Task: estimate the r²SCAN+rVV10 result for AgBiBr4 (Imma, no. 74).
Answer: hole mass in the heaviest direction 31.3 mₑ, holes' distance to the next band at their edge 0.00 eV, electrons' least distance to the next band, among the states near their edge 0.79 eV, holes' least distance to the next band, among the states near their edge 0.00 eV, greatest mass of either carrier in any direction 31.3 mₑ and greater of the two carriers' density-of-states masses 6.33 mₑ

Q: What does r2SCAN give for F6NaSnY (P3, no. 143)?
A: The net magnetic moment is 0.0 μB per atom.

Q: What does r²SCAN, averaged at 300 K give for BiLiTe2 (R-3m, no. 166)?
A: The mean hole mass is 0.645 mₑ.

Q: What does r²SCAN+rVV10 give for bismuth thioiodide (P4/nmm, no. 129)?
A: The holes' distance to the next band at their edge is 0.39 eV, the electrons' least distance to the next band, among the states near their edge is 0.08 eV, the holes' least distance to the next band, among the states near their edge is 0.00 eV and the mean electron mass within the layers is 0.14 mₑ.

Q: What does HSE06 give for O7P2Te (P21, no. 4)?
A: The computed least direct gap is 5.42 eV.

Q: What does r2SCAN give for Pd3Ti (I4/mmm, no. 139)?
A: The resistivity at 300 K of a square wire 8 nm wide in r2SCAN is 28.6 μΩ cm.

Task: estimate the r2SCAN result for ClLa2Ni2 (C2/m, no. 12).
Answer: net magnetic moment 0.0 μB per atom

Task: estimate the r²SCAN+rVV10 result for Li2MoO6Te (P-3, no. 147).
Answer: volume 12 Å³ per atom
In experiments on Li2MoO6Te (P21/c), the volume is 12.17 Å³/atom (293 K, diffraction).

Q: What does rev-vdW-DF2 give for In4TaMoS4 (P-6m2)?
A: The net magnetic moment is 0.0 μB per atom.

Task: estimate the r²SCAN+rVV10 with independent particles and r²SCAN+rVV10's gap result for AsKSr (Pnma, no. 62).
Answer: electronic permittivity by independent particles 6.24 and spread of the onset of absorption between polarisations 0.42 eV

Q: What does r²SCAN+rVV10 give for INO6Rb2 (Pc, no. 7)?
A: The formation energy is -1.1 eV per atom.

Task: estimate the HSE06 result for calcium perrhenate (P-3m1, no. 164).
Answer: computed band gap 5.9 eV

Task: estimate the r2SCAN result for CoScSn (Pnma, no. 62).
Answer: net magnetic moment 0.0 μB per atom

Task: estimate the G0W0@r²SCAN result for HgMo3Te2Se4 (P-6m2) (start: r²SCAN).
Answer: least direct gap by G0W0 from r2SCAN 1.57 eV and excess of the least direct gap over the band gap by G0W0 from r2SCAN 0.62 eV

Q: What does r²SCAN+rVV10 give for K2Ni3Te4 (Fmmm, no. 69)?
A: The computed band gap is 0.2 eV.

Q: What does r²SCAN+rVV10 give for CaTe (F-43m)?
A: The computed band gap is 3.3 eV.
Measurements on CaTe (Fm-3m) find an optical gap of 4.1 eV.